1. LiTaO3 (Cmcm): rev-vdW-DF2 theoretical band gap Eg 3.77 eV [measured: LiTaO3 (R3c): band gap 4.8 eV (powder, UV-vis diffuse reflectance)]
2. TiGe (F-43m), on the lattice of SnGe: HSEsol theoretical band gap Eg 0.84 eV
3. Pt3Pd3GeSi2 (P-62m), (0001)-plane biaxial strain: +1.2%: DFT (r2SCAN) theoretical band gap Eg 0.00 eV
4. Sr2TiSnO6 (P4/mmm), under 8 GPa pressure: GW (G0W0@PBE) theoretical band gap Eg 4.87 eV
5. ZrSiO4 (Cmmm): GW (G0W0@LDA) theoretical band gap Eg 3.45 eV [measured: ZrSiO4 (phase not stated): band gap 6.5 eV]
6. α-cristobalite SiO2 (P4_12_12): WC theoretical band gap Eg 5.63 eV [measured: SiO2 (phase not stated): band gap 9.0 eV (300 K)]
7. Cs2HgS2 (Pbam): DFT (PBEsol) theoretical band gap Eg 2.23 eV
8. 2H-CuInO2 (P6_3/mmc), (0001)-plane biaxial strain: +1.2%: hybrid DFT (HSE06) theoretical band gap Eg 1.47 eV
9. Sn4SSe3 (P-1): hybrid DFT (HSE06) (remark: doubtful: the step to a band edge, which was taken from another method's bands, may not hold here) theoretical band gap Eg 0.00 eV [measured: Sn4SSe3 (alloy, Pnma): band gap 0.99 eV (77 K)]
10. VWS2Se2, two-dimensional crystal, uniaxially strained in-plane by +4%, normal to a shortest lattice vector: DFT (PBE) theoretical band gap Eg 0.00 eV
11. InTe (R3m), (0001)-plane biaxial strain: -1.2%: HSE06@PBE theoretical band gap Eg 0.78 eV [measured: unstrained InTe (I4/mcm): band gap 0.22 eV (polycrystal, optical absorption)]
12. PtAg4 (Immm): DFT (PBE) theoretical band gap Eg 0.00 eV